{"compound": "trigonal Ge1 I2 Y2", "space_group": "#164", "method": "GGA-PBE", "ΔEf [eV per atom]": -1.26}
{"compound": "tetragonal Mo2 Na3 O13 W2", "space_group": "#139", "method": "GGA-PBEsol", "ΔEf [eV per atom]": -2.11}
{"compound": "tetragonal La5 Si3", "space_group": "#140", "method": "GGA-PBE", "ΔEf [eV per atom]": -0.60}
{"compound": "monoclinic Au1 Cs4 In1 Sn3", "space_group": "#9", "method": "GGA-PBE", "ΔEf [eV per atom]": -0.33}
{"compound": "monoclinic distrontium silicide", "space_group": "#14", "measured": "Sr2Si (Pnma): formation enthalpy = -119.1 kJ/mol (powder, 298 K, Knudsen effusion mass spectrometry and weight loss)", "method": "r²SCAN", "ΔEf [eV per atom]": -0.41}
{"compound": "triclinic Cu2 I4 Pt1", "space_group": "#2", "method": "HSE06+D3", "ΔEf [eV per atom]": -0.18}
{"compound": "orthorhombic B3 Co3 Ti2 V1", "space_group": "#38", "method": "r²SCAN", "ΔEf [eV per atom]": -0.66}
{"compound": "Li3Cr2SiF12", "space_group": "Fddd", "method": "r²SCAN+U", "ΔEf [eV per atom]": -3.11}
{"compound": "Nb3Co6Ga2Si", "space_group": "Immm", "method": "r²SCAN", "ΔEf [eV per atom]": -0.38}
{"compound": "cubic Au1 La1 O1", "space_group": "#198", "method": "r²SCAN+rVV10", "ΔEf [eV per atom]": -2.15}
{"compound": "monoclinic cobalt metaborate", "space_group": "#15", "method": "r²SCAN+U", "ΔEf [eV per atom]": -2.27}
{"compound": "rhombohedral Dy1 I6 K1 Li2", "space_group": "#146", "method": "r²SCAN+rVV10", "ΔEf [eV per atom]": -1.50}
{"compound": "orthorhombic Br1 Hf1 I2", "space_group": "#38", "method": "PBE0", "ΔEf [eV per atom]": -1.19}
{"compound": "tetragonal La2 O5 Os1", "space_group": "#87", "method": "GGA-PBE", "ΔEf [eV per atom]": -2.60}
{"compound": "orthorhombic P1 Re1 S1", "space_group": "#31", "method": "r²SCAN", "ΔEf [eV per atom]": -0.47}
{"compound": "orthorhombic B2 Co1 W2", "space_group": "#71", "method": "r²SCAN", "ΔEf [eV per atom]": -0.42}
{"compound": "tetragonal Ca1 Ir1 Si3", "space_group": "#107", "method": "r²SCAN", "ΔEf [eV per atom]": -0.67}
{"compound": "LiCuTiBr6", "space_group": "P1", "method": "r²SCAN+rVV10", "ΔEf [eV per atom]": -1.20}
{"compound": "monoclinic SFWO", "space_group": "#14", "method": "GGA-PBE", "ΔEf [eV per atom]": -2.37}
{"compound": "tetragonal strontium zincate", "space_group": "#122", "method": "r²SCAN", "ΔEf [eV per atom]": -2.23}
{"compound": "VO2", "space_group": "P21/c", "measured": "formation enthalpy = -341.2 kcal/mol for V2O4 (monoclinic distorted rutile, 298.15 K)", "method": "GGA-PBE", "ΔEf [eV per atom]": -2.25}
{"compound": "orthorhombic Ca3 F4 Mn2 N2", "space_group": "#59", "method": "r²SCAN", "ΔEf [eV per atom]": -2.65}
{"compound": "orthorhombic perovskite sodium metaantimonate", "method": "r²SCAN+rVV10", "ΔEf [eV per atom]": -1.80}
{"compound": "orthorhombic bismuthyl fluoride", "space_group": "#62", "method": "r²SCAN+D4", "ΔEf [eV per atom]": -1.98}
{"compound": "monoclinic Cl1 Cr1 La1 O4", "space_group": "#12", "method": "r²SCAN", "ΔEf [eV per atom]": -2.57}
{"compound": "orthorhombic Co1 Ni2 V1", "space_group": "#63", "method": "r²SCAN", "ΔEf [eV per atom]": -0.16}
{"compound": "monoclinic Ac1 Br7 Sn2", "space_group": "#11", "method": "r²SCAN+rVV10", "ΔEf [eV per atom]": -1.43}
{"compound": "KSi2O4Br", "space_group": "R-3m", "method": "r²SCAN+rVV10", "ΔEf [eV per atom]": -2.71}
{"compound": "Tl-1212 TlSr2YCu2O7", "method": "r²SCAN", "ΔEf [eV per atom]": -2.10}
{"compound": "SrCu2FeO4", "space_group": "P42/mmc", "method": "r²SCAN+U", "ΔEf [eV per atom]": -1.51}
{"compound": "monoclinic Be1 Br3 Cs2 H1", "space_group": "#14", "method": "r²SCAN+rVV10", "ΔEf [eV per atom]": -1.42}
{"compound": "orthorhombic Eu1 Re4 Si2", "space_group": "#65", "method": "GGA-PBE", "ΔEf [eV per atom]": -0.34}